Calculations on TiPtSi2 (space group Pmc21) with GGA-PBE yield a lattice constant a of 3.843 Å, a lattice constant b of 4.680 Å, a lattice constant c of 6.653 Å, a density of 8.301 g/cm³, a mean distance to the nearest neighbour of 2.432 Å and a shortest distance between two atoms of 2.424 Å.
Calculations on ordered Sn0.25Ge0.375Si0.375 (space group P3m1) with r²SCAN yield a lattice constant a of 4.107 Å and a lattice constant c of 13.46 Å.
With GGA-PBE, we obtain for Te substituting for As in Al3N2As (space group Cm) (1 in 5) a lattice constant a of 5.861 Å, a lattice constant b of 10.51 Å, a lattice constant c of 3.271 Å, a mean distance from the doped site to its 4 nearest neighbours of 2.689 Å and a change in volume per atom of 1.510 %.
Calculations on Zn4Te3S (space group P-43m) with GGA-PBEsol yield a lattice constant a of 5.894 Å.
When RbSbF6 (R-3) is measured, a = 7.67 Å (single crystal, single-crystal X-ray diffraction). With r²SCAN, we obtain for RbSbF6 (space group R-3) a lattice constant a of 7.616 Å, a lattice constant c of 7.702 Å, a density of 4.136 g/cm³, a mean distance to the nearest neighbour of 2.028 Å and a shortest distance between two atoms of 1.896 Å.
With GGA-PBE, we obtain for a magnesium atom occupying an iron lattice site (MgFe) in calcite-type FeBO3 (space group R-3c) (1/8 substitution) a lattice constant a of 4.655 Å, a lattice constant c of 14.67 Å, a mean distance from the doped site to its 6 nearest neighbours of 2.125 Å and a change in volume per atom of -0.034 %.
Measurements on CdAs2 (I4122) find a = 7.95, c = 4.68 Å (tetragonal). With r²SCAN, we obtain for CdAs2 (space group I4_122) a lattice constant a of 8.051 Å and a lattice constant c of 4.712 Å.
With GGA-PBE, we obtain for Hg substituting for K in Li2KAgF4 (space group I-4) (1 in 4) a lattice constant a of 5.430 Å, a lattice constant c of 7.732 Å, a mean distance from the doped site to its 4 nearest neighbours of 2.632 Å and a change in volume per atom of 0.463 %.
Calculations on HfZr2TiO8 (space group Cmm2) with r²SCAN yield a lattice constant a of 6.764 Å, a lattice constant b of 6.774 Å and a lattice constant c of 6.356 Å.
Calculations on Co2Cu (space group I4/mmm) with GGA-PBE yield a lattice constant a of 2.545 Å, a lattice constant c of 10.51 Å, a density of 8.851 g/cm³, a mean distance to the nearest neighbour of 2.455 Å and a shortest distance between two atoms of 2.409 Å.
Calculations on an aluminum atom occupying a silicon lattice site (AlSi) in TiSiC2 (space group R3m) (1 in every 16, with -1% equibiaxial strain parallel to (0001) in the ordered crystal's frame) with GGA-PBEsol yield a lattice constant a of 3.138 Å, a lattice constant c of 16.10 Å, a mean distance from the doped site to its 4 nearest neighbours of 2.020 Å and a change in volume per atom of 0.155 %.
With r²SCAN, we obtain for YSc3Al2N6 (space group P3m1) a lattice constant a of 3.142 Å and a lattice constant c of 15.30 Å.
Calculations on Pb substituting for Al in InAlSb2 (space group P-4m2) (under +1% of biaxial strain in the (001) plane, 12.5% Pb) with GGA-PBEsol yield a lattice constant a of 4.526 Å, a lattice constant c of 6.385 Å, a mean distance from the doped site to its 4 nearest neighbours of 2.936 Å and a change in volume per atom of 1.932 %.
With r²SCAN, we obtain for a gallium atom occupying a carbon lattice site (GaC) in CsCNS (space group Pnma) (1/8 substitution) a lattice constant a of 8.392 Å, a lattice constant b of 6.254 Å, a lattice constant c of 8.336 Å, a mean distance from the doped site to its nearest neighbour of 1.778 Å and a change in volume per atom of 2.245 %.
Calculations on a tin atom occupying an arsenic lattice site (SnAs) in GaAs (space group I-4m2) (-3% biaxial strain in the (001) plane, 1/16 doping) with GGA-PBEsol yield a lattice constant a of 3.883 Å, a lattice constant c of 5.933 Å, a mean distance from the doped site to its 4 nearest neighbours of 2.534 Å and a change in volume per atom of 1.020 %.
Calculations on an arsenic atom occupying an oxygen lattice site (AsO) (next to 3 Cd and 1 Zn) in ordered Cd0.5Zn0.5O (space group R3m) (1/14 substitution) with GGA-PBE yield a lattice constant a of 3.445 Å, a lattice constant c of 17.73 Å, a mean distance from the doped site to its 4 nearest neighbours of 2.503 Å and a change in volume per atom of 4.009 %.
With GGA-PBEsol, we obtain for ScZn3 (space group P6_3/mmc) a lattice constant a of 5.806 Å and a lattice constant c of 4.315 Å.
With PBE+D3(BJ), we obtain for a germanium atom occupying a gallium lattice site (GeGa) (site 1 of 2) in ε-GaSe (1/16 substitution) a lattice constant a of 3.793 Å, a lattice constant c of 15.84 Å, a mean distance from the doped site to its 4 nearest neighbours of 2.541 Å and a change in volume per atom of 0.772 %.
Measurements on SiO2 (C2221) find a = 5.034, b = 8.755, c = 8.212 Å (diffraction, on the paper's own axes). With GGA-PBE, we obtain for orthorhombic tridymite (SiO2) (space group C222_1) a lattice constant a of 5.045 Å, a lattice constant b of 8.924 Å and a lattice constant c of 8.379 Å.
With r²SCAN, we obtain for a selenium atom occupying a chlorine lattice site (SeCl) in NaCl (1/16 substitution) a lattice constant a of 5.619 Å, a mean distance from the doped site to its 6 nearest neighbours of 2.900 Å and a change in volume per atom of 1.836 %.
With PBE+D3(BJ), we obtain for an iodine atom occupying a selenium lattice site (ISe) in NbSn3S6Se2 (space group P-3m1) (1/6 substitution) a lattice constant a of 3.638 Å, a lattice constant c of 23.70 Å, a mean distance from the doped site to its 3 nearest neighbours of 3.041 Å and a change in volume per atom of 2.014 %.
With GGA-PBE, we obtain for Pd substituting for Au (site 1 of 2) in Au3Cu (space group P4/mmm) (under +1.5% of biaxial strain in the (001) plane, 1 in 24) a lattice constant a of 4.106 Å, a lattice constant c of 3.979 Å, a mean distance from the doped site to its 12 nearest neighbours of 2.846 Å and a change in volume per atom of -0.575 %.
With GGA-PBEsol, we obtain for SrTiSi2 (space group Pmc2_1) a lattice constant a of 3.668 Å, a lattice constant b of 6.670 Å and a lattice constant c of 7.120 Å.
With PBE+D3(BJ), we obtain for an arsenic atom occupying a selenium lattice site (AsSe) in ordered GaSe0.25S0.75 (space group P3m1) (-2.4% biaxial strain in the (0001) plane, 1/4 doping) a lattice constant a of 3.546 Å, a lattice constant c of 15.87 Å, a mean distance from the doped site to its 3 nearest neighbours of 2.470 Å and a change in volume per atom of 0.233 %.